DFT results

## CdZn3S4, (11-20) film, about 8 Å thick (on the ordered crystal's own axes), with Te for the outermost S
revPBE results
IP: 5.9 eV

## CdAg, film, in (11-20) orientation,, film thickness ~8 Å
revPBE results
electron work function: 3.5 eV

## GaAl<sub>3</sub>N<sub>4</sub> (P-43m)
HSE06@PBE results
calculated E<sub>gap</sub>: 4.7 eV
experimental value: Al0.75Ga0.25N (alloy, wurtzite, P63mc): band gap 5.25 eV (film, 300 K, deep-UV photoluminescence)

## InGaAl4P4As2 (C2)
GW (G0W0@PBE) results
calculated E<sub>gap</sub>: 2.0 eV

## (0 1 0) niobium(V) oxide surface (Pmmn), 12.9 Å thick
LDA results
remark: doubtful: it includes the strain energy of another functional's geometry
surface energy γ: 1.0 J/m²

## (0 0 1) iron monoboride surface (Cmcm), 8.9 Å thick
PBEsol results
electronic density of states near the Fermi level (within about 0.2 eV): 0.779 states/eV per atom
electron spin polarization in an energy window around E<sub>F</sub>: -52.44 %
largest local magnetic moment (spin contribution): 1.652 μB

## CdMn3Te4 (P-3m1), (10-10) surface, 3.7 Å film
PBE results
remark: not the ground state
electronic density of states near the Fermi level (within about 0.2 eV): 0.472 states/eV per atom
electron spin polarization in an energy window around E<sub>F</sub>: 43.43 %
largest local magnetic moment (spin contribution): 4.024 μB

## Ge<sub>4</sub>TeS<sub>3</sub> (Pm-3m)
PBE results
Debye temperature from elastic constants: 355.4 K

## SnNiAg<sub>2</sub> (Pmn2<sub>1</sub>)
PET-OMat-S (machine-learned potential) results
heat of formation: 0.0 eV atom⁻¹

## (11-20) AlInNSb surface (P3m1), 7.7 Å thick
PBE results
remark: doubtful: it includes the strain energy of another functional's geometry
surface energy γ: 0.1 J/m²

## BiSbTe<sub>3</sub> (C2/m), ultrathin sheet, thickness 1 layer
r2SCAN+rVV10 results
electron affinity χ: 4.2 eV

## tetragonal LaOCl (P4/nmm), (100) surface, 4.1 Å film
HSE06@PBE results
remark: doubtful
calculated lowest direct band-gap energy E<sub>dir</sub>: 7.076 eV

## (11-20) HgCdSSe surface (R3m), 4.2 Å thick
LDA results
electron affinity χ: 4.4 eV

## KBa4Sb3O (Fmmm), La substituting for Ba, 1 in 16
r2SCAN+D3(BJ) results
total magnetic moment per cell: 1 μB
largest local magnetic moment (spin contribution): 0.070 μB

## (11-20) AlGaNP surface (P3m1), 8.6 Å thick
WC results
IP: 5.0 eV

## WGeSi (Cm), Al substituting for Ge (site 2 of 5), substitution level 1/15
PBE results
energy of substitution: -0.8 eV

## (10-10) alpha-nickel(II) sulfide surface (P6<sub>3</sub>/mmc), 5.9 Å thick
MACE-MPA-0 (machine-learned potential) results
surface energy γ: 0.5 J/m²

## MnP-type nickel monosilicide, Ga substituting for Si, -0.5% equibiaxial strain parallel to (001), Ga doping level 6.25%
PBEsol results
electronic density of states near the Fermi level (within about 0.4 eV): 0.275 states/eV per atom

## (11-20) CdMgS<sub>2</sub> surface (R-3m), 7.6 Å thick
r2SCAN results
electron affinity χ: 4.1 eV

## (1 1 0) sphalerite-type cadmium telluride surface, 11.7 Å thick
PW91 results
calculated E<sub>gap</sub>: 1.3 eV
experimental value: bulk CdTe (zinc blende, F-43m): band gap 1.5 eV

## GaAl7P8 (Pm)
HSE06@PBE results
calculated width of the largest electronic gap close to E<sub>F</sub>: 2.484 eV
calculated ε(lowest unoccupied) − ε(highest occupied): 2.484 eV

## BiSb<sub>3</sub>Se<sub>2</sub>Te<sub>4</sub> (Cm)
PET-OMAD-S (machine-learned potential) results
bulk modulus: 31 GPa

## BiP (R3m), (11-20) surface, 6.1 Å film
PBEsol results
electron affinity χ: 4.3 eV

## (1 0 0) bronze-phase titanium dioxide surface, 11.6 Å thick
LDA results
calculated E<sub>gap</sub>: 2.8 eV
experimental value: TiO2 (TiO2 (B), C2/m): band gap 3.0 eV (n-type)